First-principles data

[PET-OMAD-S (machine-learned potential)] BiInTe3 in P21/m: volume = 33.3 Å³/atom
[DFT-r2SCAN] ZnP2 (zinc diphosphide) in #33: volume = 19.7 Å³/atom [experimental value: ZnP2 (P43212): volume = 19.82 Å³/atom (diffraction)]
[SevenNet-0 (machine-learned potential)] L12 Fe3Ge: volume = 12.2 Å³/atom [experimental value: Fe3Ge (P63/mmc): volume = 12.21 Å³/atom (diffraction)]
[DFT-PBEsol] MgZnO2 in #129, +3% axial strain in the [100] direction: volume = 9.7 Å³/atom
[DFT-r2SCAN] LuIr in #194: volume = 21.6 Å³/atom [experimental value: LuIr (Pm-3m): volume = 18.50 Å³/atom (diffraction)]
[DFT-PBEsol] AgCuCdSnSe3S in #1: volume = 24.6 Å³/atom
[DFT-PBEsol] NbAg4 in #87, biaxial ε∥ = -2%, (001) plane: volume = 16.5 Å³/atom
[DFT-PBEsol] ScSb2SeS3Br in #8: volume = 23.6 Å³/atom
[PET-OMat-S (machine-learned potential)] Ti4VC4 in #87: volume = 11.0 Å³/atom
[DFT-HSE06] Ca2Os2Ge2C in C2/m: volume = 18.1 Å³/atom
[vdW-DF3-opt1] Be2SnSiP4 in #82: volume = 18.1 Å³/atom
[DFT-r2SCAN] In3GaSeS3 in #6, biaxial ε∥ = -2%, (001) plane: volume = 23.9 Å³/atom
[DFT-r2SCAN] TiCoCuAl in Pmm2: volume = 12.9 Å³/atom
[PET-OMAD-S (machine-learned potential)] BaSb2O6 in P4/mmm, -1% biaxial strain in the (001) plane: volume = 14.0 Å³/atom [experimental value: unstrained BaSb2O6 (P-31m): volume = 15.59 Å³/atom (294 K, diffraction)]
[DFT-HSE06] NbCo2Cu in #225, biaxial ε∥ = -0.75%, (001) plane: volume = 12.0 Å³/atom
[HSE06+D3(BJ)] Ba4AgAs in P2/m: volume = 48.3 Å³/atom
[DFT-HSE06] La2AlInO6 in #148: volume = 12.4 Å³/atom
[DFT-PBEsol] BaSrMg4Ag6 in #191, biaxial ε∥ = +1.5%, (10-10) plane: volume = 23.0 Å³/atom
[DFT (LDA)] Sr2Mg2SiGe in #99: volume = 24.7 Å³/atom
[DFT-r2SCAN] Hf4RhIn in #123, biaxial ε∥ = -1.2%, (001) plane: volume = 20.3 Å³/atom
[GFN1-xTB (tight binding)] B3N2As in #119, -3.6% axial strain in the [001] direction: volume = 8.1 Å³/atom
[r2SCAN+rVV10] In2CdF4 in #139: volume = 16.2 Å³/atom
[DFT-PBEsol] Hf4PtZn in #65: volume = 19.0 Å³/atom
[DFT-r2SCAN] Pd3Zn in Pm-3m: volume = 14.5 Å³/atom
[r2SCAN+D4] SeO2 (selenium(IV) oxide) in #135: volume = 14.7 Å³/atom [experimental value: volume = 14.75 Å³/atom (286 K, diffraction)]
[DFT-PBEsol] Pt2Mo-type VNi2 in #71: volume = 11.0 Å³/atom [experimental value: volume = 11.57 Å³/atom (diffraction)]
[PET-OMat-S (machine-learned potential)] ScCo2In in Cmmm: volume = 15.0 Å³/atom
[DFT-PBEsol] NaGaS2 in #164: volume = 18.5 Å³/atom
[r2SCAN+SOC] Hf2GaC in P63/mmc: volume = 16.2 Å³/atom
[PET-OMAD-S (machine-learned potential)] TlSe-type InGaSe2 in I4/mcm: volume = 24.7 Å³/atom
[DFT-PBEsol] In2Ga2PSb3 in #160: volume = 29.2 Å³/atom
[DFT-PBEsol] YBaCuFeO5 in #99, +2% axial strain in the [001] direction (remark: not the ground state): volume = 12.5 Å³/atom